MgZrAuAg in F-43m by SevenNet-0 (machine-learned potential) → bulk elastic modulus 105 GPa
Li2SrCaAs2 in P-3m1 by PBEsol → bulk elastic modulus 45 GPa
sphalerite-type cadmium selenide by LDA → bulk elastic modulus 58 GPa; vs experimental value: CdSe (wurtzite, P63mc): bulk modulus = 53 GPa
YSc2InN4 in P4/mmm by PBEsol → bulk elastic modulus 189 GPa